Simulation summary

Within PBE, the (110) surface plane of YInN<sub>2</sub> (yttrium indium nitride) (P4/mmm) (7.2 Å film) is found to have an E<sub>vac</sub> − E<sub>F</sub> of 3.8 eV.
Na<sub>3</sub>TaNb<sub>2</sub>O<sub>9</sub> (sodium tantalum niobium oxide) (Amm2) was studied in MACE-MPA-0+D3(BJ) (machine-learned potential), where its enthalpy of formation equals -2.7 eV per atom.
Within PBEsol, the (100) surface plane of InGaAlN<sub>3</sub> (indium gallium aluminum nitride) (P2<sub>1</sub>) (9.8 Å film) is found to have an E<sub>vac</sub> − E<sub>CBM</sub> of 4.1 eV.
Al<sub>4</sub>AsO<sub>16</sub>P<sub>3</sub> (I-4) was studied in PBEsol, where its density equals 2.311 g/cc, its mean nearest-neighbour (NN) spacing equals 1.602 Å, its lattice parameter along the a axis equals 7.153 Å, its cell length c equals 14.94 Å, its average nearest-neighbor distance around As (CN = 4) equals 1.692 Å and its average nearest-neighbor distance around P (CN = 4) equals 1.534 Å.
The (111) surface of δ′-LiAl3 (Pm-3m) (11.6 Å film) was studied in PBE+D3, where its E<sub>vac</sub> − E<sub>F</sub> equals 4.2 eV.
A neutral Al-on-Cd antisite in defect chalcopyrite CdAl2Te4 (I-4) (35-atom cell) was studied in PBE, where its average outward movement of the atoms coordinating the defect site equals -0.139 Å and its max. displacement of host atoms equals 0.144 Å.
The (010) surface of Cu2GeSe3 (Cc) (11.9 Å film) was studied in r²SCAN+D3(BJ)-ATM, where its theoretical E<sub>g</sub> (direct) equals 0.313 eV. Measurements on bulk Cu2GeSe3 (Cc) find a band gap of 0.81 eV (300 K, optical absorption edge).
Within PBE, a neutral gallium vacancy (site 4 of 4) in Al<sub>2</sub>Ga<sub>4</sub>N<sub>5</sub>P (P3m1) (36-atom cell) (remark: doubtful) is found to have a DOS within ~0.4 eV of E<sub>F</sub> of 0.183 states/eV per atom.
Within MACE-MPA-0 (machine-learned potential), ordered Zn<sub>0.75</sub>Cd<sub>0.25</sub> (Imm2) is found to have an enthalpy of formation of 0.1 eV per atom.
Within PBE, ZrSiC2 (P3m1) is found to have an enthalpy of formation of -0.1 eV per atom.
ordered W<sub>0.75</sub>Mo<sub>0.25</sub>Se<sub>0.75</sub>S<sub>0.75</sub>Te<sub>0.5</sub> (Pm) was studied in PET-OMat-S+D3(BJ) (machine-learned potential), where its arithmetic mean of the Voigt and Reuss shear moduli equals 32.57 GPa, its Hill-averaged Young's modulus equals 81.21 GPa, its highest zone-center phonon frequency of the computed cell equals 420.0 cm-1, its formation energy referenced to the Pm phases of W<sub>3</sub>MoS<sub>6</sub>Te<sub>2</sub> and W<sub>3</sub>MoSe<sub>6</sub>Te<sub>2</sub> equals 12.34 meV per atom and its ν<sub>VRH</sub> equals 0.247.
Within WC, the (001) surface plane of B1 NY (9.8 Å film) (remark: doubtful: it includes the strain energy of another functional's geometry) is found to have a γ<sub>surf</sub> of 1.2 J/m2.
Within HSE06@PBE, a sheet of WMoSTe3 (Pmc21) (2 layers) is found to have a theoretical E<sub>g</sub> (direct) of 1.263 eV.
The (100) surface plane of ordered In<sub>0.5</sub>Ga<sub>0.5</sub>P (Pmn2<sub>1</sub>) (4.0 Å film) was studied in HSE06@PBE, where its theoretical band-gap energy equals 2.5 eV. As measured, bulk In0.5Ga0.5P (alloy, F-43m) has a band gap of 1.9 eV (298 K, direct, disordered, lattice-matched to GaAs, spectroscopic ellipsometry).
A neutral tungsten-on-selenium antisite defect in ordered W<sub>0.5</sub>Mo<sub>0.5</sub>SSe (P-6m2) (24-atom cell) was studied in PBE, where its theoretical max. energy gap near E<sub>F</sub> equals 0.313 eV and its theoretical energy separation between the highest filled and lowest empty states equals 0.000 eV. In the lab, W0.5Mo0.5SSe (alloy, P63/mmc) shows an optical gap of 1.74 eV (nanostructure, UV-Vis absorbance).
YAlO3 (R-3c) was studied in HSE06@PBE, where its theoretical band-gap energy equals 7.1 eV.